Simulation summary

HfPtNiGa (space group P-6m2) by PBEsol => calculated band gap 0.00 eV
ScMg4Sr (space group F-43m), uniaxial strain ε = +0.8% along [110] by HSE06 => calculated band gap 0.00 eV
VY2AsO8 (space group I-4m2) by HSE06 => calculated band gap 5.06 eV
ordered Hf0.5Zr0.5SnS4 (space group Cm) by rVV10 => calculated band gap 0.94 eV
ordered CdPbAs0.5PSb0.5 (space group C2) by PBEsol => calculated band gap 0.00 eV
BiNa2CsBr6 (space group R3), ε_biax = -2.4% in the (0001) plane by r²SCANh => calculated band gap 4.53 eV
LaAsO3 (space group R3m) by MS2 => calculated band gap 4.35 eV
PbHfGe2O8 (space group Pmmm), constrained to the HfSnGe2O8 lattice by vdW-DF3-opt1 => calculated band gap 0.83 eV
Pb3Mg2S5 (space group R-3m), ε = +2% along [1-100], all other strain components zero by HSE06 => calculated band gap 0.85 eV
PbCu2O3 (space group Cmmm) by PBEsol => calculated band gap 0.00 eV
OsB2 (space group P63/mmc) by HSE06 => calculated band gap 0.00 eV [expt.: OsB2 (orthorhombic, Pmmn): band gap = 0 eV (metallic, no gap)]
ordered Sb0.5As0.5Bi3 (space group R3m) by HSEsol => calculated band gap 0.00 eV
ordered AlAs0.25P0.75 (space group Pmm2) by HSE06 => calculated band gap 2.02 eV
TaNb3V4Al4 (space group Pmm2) by HSE06 => calculated band gap 0.00 eV
Co3Mg2As (space group R-3m) by rev-vdW-DF2 => calculated band gap 0.00 eV
palmierite-type Ba3P2O8 by HSE06 => calculated band gap 7.00 eV